Simulation summary

formula & space group & system & experiment & method & calculated electronic band gap [eV] \\
\hline
HfGeTi$_2$O$_8$ & Pmm2, No. 25 & -3% biaxial strain parallel to (001) & - & hybrid DFT (HSE06) & 4.56 \\
PtPdSe$_4$ & P2$_1$/c, No. 14 & - & - & HSE06@PBE & 0.69 \\
TaWC$_2$ & R-3m, No. 166 & uniaxial strain ε = -1.2% along [1-100] & - & DFT (PBE) & 0.00 \\
K$_3$RbSeTe$_4$ & Imm2, No. 44 & - & - & SCAN & 0.95 \\
monoclinic ZrO2 & P21/c & +1% uniaxial strain along [010] & unstrained ZrO2 (P21/c): band gap 5.5 eV & HSE06@PBE & 5.59 \\
CaMn$_2$Sb$_2$ & P-3m1, No. 164 & -2.4% biaxial strain parallel to (0001) & - & DFT (r2SCAN) & 0.28 \\
WMoS4 & P-6m2 & - & WMoS4 (alloy, P63/mmc): band gap 1.4 eV (photoluminescence at ambient conditions) & PBE+D3(BJ) & 0.82 \\
Pb$_3$ZrNb$_2$O$_9$ & P4mm, No. 99 & - & - & hybrid DFT (HSE06) & 0.00 \\
SnSi$_2$C$_3$ & P3m1, No. 156 & -1% biaxial strain parallel to (0001) & - & PBEsol0 & 1.73 \\
ordered Hf$_{0.25}$Zr$_{0.75}$O$_2$ & C2/m, No. 12 & at 4 GPa & - & DFT (LDA) & 3.46 \\
cubic perovskite PbSnO3 & Pm-3m & - & PbSnO3 (Fd-3m): band gap 2.8 eV (powder, UV-vis diffuse reflectance) & GW (G0W0 from LDA) & 2.44 \\
Zn$_2$PBr & - & 2D slab, uniaxial ε = -0.75% along the shortest lattice translation & - & revPBE+SOC & 0.35 \\
monoclinic LaTaO4 & P21/c & - & - & HSE06@PBE & 5.33 \\
GeBiSbTe4 & C2/m, No. 12 & (001)-plane biaxial strain: +2% & unstrained GeBiSbTe4 (trigonal, R-3m): band gap 0.2 eV & WC & 0.00 \\
MnPtTe$_2$ & P-3m1, No. 164 & uniaxial strain ε = -0.75% along [11-20] & - & DFT (PBE) & 0.00 \\
ReO3-type aluminum fluoride & - & - & AlF3 (R-3c): band gap 11.0 eV (approximate value) & DFT (PBE) & 7.66 \\
PtNiSi$_2$ & Pmn2$_1$, No. 31 & +1% uniaxial deformation along [010], cell otherwise fixed & - & AM05 & 0.00 \\
InTaAs$_2$Cl$_2$ & Pm, No. 6 & - & - & PBE+D3(BJ) & 0.00 \\
HfTi$_2$VO$_8$ & P2, No. 3 & - & - & WC & 0.00 \\
magnesium hafnate & R3c, No. 161 & - & - & HSE06@PBE & 7.03 \\
ScGe$_2$SbTe$_5$ & P3m1, No. 156 & +1% biaxial strain parallel to (0001) & - & DFT (LDA) & 0.27 \\
AgGeAs & P4$_2$/mmc, No. 131 & - & - & hybrid DFT (HSE06) & 0.00 \\
NaLiNb2O6 & R3 & - & - & DFT (PBE) & 3.18 \\
ordered CdSe$_{0.5}$Te$_{0.5}$ & R-3m, No. 166 & lattice parameters set to Sn$_2$SeTe values & - & BLYP & 0.00 \\